First-principles data

Crystal  Space group  Case  Theory  Computed band gap [eV]  measured
cerium disilicide(110) surface  I4_1/amd, #141  7.1 Å thin film  r²SCAN+SOC  0.0  bulk CeSi2 (I41/amd): band gap 0 eV (a metal, no gap)
Cs3RbNa2As2  P3m1, #156  -  HSE06 hybrid DFT  0.8  -
Mg3La4Sc(110) surface  P4/mmm, #123  5.5 Å thin film  r2SCAN meta-GGA  0.0  -
Zr2BN  Cmcm, #63  -  HSE06 hybrid DFT  0.0  -
Zr2NiGe2  C2/m, #12  -  r²SCAN+rVV10  0.0  -
Pt5PbP  P4/mmm, #123  -  HSEsol  0.0  -
Hf2Co2In(100) surface  P4/mbm, #127  3.5 Å thin film  r2SCAN meta-GGA  0.0  -
cotunnite-type zirconium(IV) oxide  Pnma, #62  -  WC  2.9  ZrO2 (phase not stated): band gap 6.0 eV (298 K)